DFT results

According to LDA, InGaAs2 (P3m1) (remark: doubtful) has an elastic stiffness coefficient c44 of 28.00 GPa, a ν (Hill average) of 0.282, an empirically predicted hardness HV of 4.940 GPa, a longitudinal wave velocity of the polycrystalline aggregate of 4.399 km s⁻¹, a polycrystalline transverse sound velocity of 2.422 km s⁻¹ and a Debye temperature derived from elastic moduli of 275.3 K.
When NiAl (Pm-3m) is measured, the C44 is 116.8 GPa (single crystal) and the Poisson's ratio is 0.31 (CsCl type (B2)). According to LDA, B2 NiAl (Pm-3m) has an elastic stiffness coefficient c44 of 134.3 GPa, a ν (Hill average) of 0.300, a longitudinal wave velocity of the polycrystalline aggregate of 6.822 km s⁻¹, a polycrystalline transverse sound velocity of 3.647 km s⁻¹ and a Debye temperature derived from elastic moduli of 539.4 K.
At the PET-OMat-S (machine-learned potential) level, Ag2 In1 Ni1 (No. 156) shows an elastic stiffness coefficient c44 of 37.01 GPa, a ν (Hill average) of 0.355, a longitudinal wave velocity of the polycrystalline aggregate of 3.541 km s⁻¹, a polycrystalline transverse sound velocity of 1.680 km s⁻¹ and a Debye temperature derived from elastic moduli of 216.4 K.
At the SevenNet-0+D3(BJ) (machine-learned potential) level, Al4Sb3Bi (P-4m2) shows an elastic stiffness coefficient c44 of 19.64 GPa, a ν (Hill average) of 0.359, a longitudinal wave velocity of the polycrystalline aggregate of 3.971 km s⁻¹, a polycrystalline transverse sound velocity of 1.861 km s⁻¹ and a Debye temperature derived from elastic moduli of 201.0 K.
At the PET-OMat-S (machine-learned potential) level, Ag1 Fe6 Pt1 (No. 123) (remark: doubtful: it relaxed to a cell whose proportions differ from the given one's by over 8%) shows an elastic stiffness coefficient c44 of 92.67 GPa, a ν (Hill average) of 0.340, a longitudinal wave velocity of the polycrystalline aggregate of 4.383 km s⁻¹, a polycrystalline transverse sound velocity of 2.159 km s⁻¹ and a Debye temperature derived from elastic moduli of 305.6 K.
At the MACE-MPA-0 (machine-learned potential) level, MnZnC2O6 (R-3) shows an elastic stiffness coefficient c44 of 33.86 GPa, a ν (Hill average) of 0.323, a longitudinal wave velocity of the polycrystalline aggregate of 6.576 km s⁻¹, a polycrystalline transverse sound velocity of 3.366 km s⁻¹ and a Debye temperature derived from elastic moduli of 513.6 K.
According to PET-MAD-S 1.6 (machine-learned potential), C1 Ga2 S1 (No. 166) has an elastic stiffness coefficient c44 of 59.31 GPa, a ν (Hill average) of 0.263, a longitudinal wave velocity of the polycrystalline aggregate of 6.657 km s⁻¹, a polycrystalline transverse sound velocity of 3.776 km s⁻¹ and a Debye temperature derived from elastic moduli of 530.8 K.
When SnO2 (P42/mnm) is measured, the C44 is 103 GPa (single crystal, ultrasonic pulse superposition) and the Poisson's ratio is 0.291 (polycrystal, 293 K). At the PBEsol level, rutile SnO2 (No. 136) shows an elastic stiffness coefficient c44 of 89.09 GPa and a ν (Hill average) of 0.300.
At the PET-OMat-S (machine-learned potential) level, Ge2 Hf1 Mn6 Sn4 (No. 191) shows an elastic stiffness coefficient c44 of 57.94 GPa, a ν (Hill average) of 0.204, a longitudinal wave velocity of the polycrystalline aggregate of 4.721 km s⁻¹, a polycrystalline transverse sound velocity of 2.878 km s⁻¹ and a Debye temperature derived from elastic moduli of 374.5 K.
According to EAM (force field), Co3 Ni3 Pd1 (No. 146) has an elastic stiffness coefficient c44 of 52.09 GPa.
At the EAM (force field) level, TiTaCo6 (P4/mmm) shows an elastic stiffness coefficient c44 of 99.20 GPa.
At the SevenNet-0+D3(BJ) (machine-learned potential) level, F1 N1 Sr1 Zn1 (No. 129) shows an elastic stiffness coefficient c44 of 18.58 GPa, a ν (Hill average) of 0.315, a longitudinal wave velocity of the polycrystalline aggregate of 4.452 km s⁻¹, a polycrystalline transverse sound velocity of 2.315 km s⁻¹ and a Debye temperature derived from elastic moduli of 319.8 K.
At the PET-OMAD-S (machine-learned potential) level, CaLaSn6 (P4/mmm) shows an elastic stiffness coefficient c44 of 26.49 GPa.
At the PET-MAD-S 1.6+D3(BJ) (machine-learned potential) level, Hf2 S1 Se3 (No. 156) shows an elastic stiffness coefficient c44 of 8.03 GPa.
When Pt (Fm-3m) is measured, the C44 is 76.5 GPa (single crystal, 300 K), the Poisson's ratio is 0.38 (polycrystal, 295 K), the longitudinal speed of sound is 3.96 km/s (298 K), the transverse speed of sound is 1.67 km/s (polycrystal, 293 K) and the Debye temperature is 240 K (fcc). According to PBE, Pt (Fm-3m) has an elastic stiffness coefficient c44 of 65.51 GPa, a ν (Hill average) of 0.396, a longitudinal wave velocity of the polycrystalline aggregate of 3.954 km s⁻¹, a polycrystalline transverse sound velocity of 1.639 km s⁻¹ and a Debye temperature derived from elastic moduli of 220.9 K.
According to PET-OMat-S (machine-learned potential), Al1 Ga5 N6 (No. 146) has an elastic stiffness coefficient c44 of 99.70 GPa, a ν (Hill average) of 0.227, an empirically predicted hardness HV of 17.30 GPa, a longitudinal wave velocity of the polycrystalline aggregate of 7.678 km s⁻¹, a polycrystalline transverse sound velocity of 4.563 km s⁻¹ and a Debye temperature derived from elastic moduli of 665.3 K.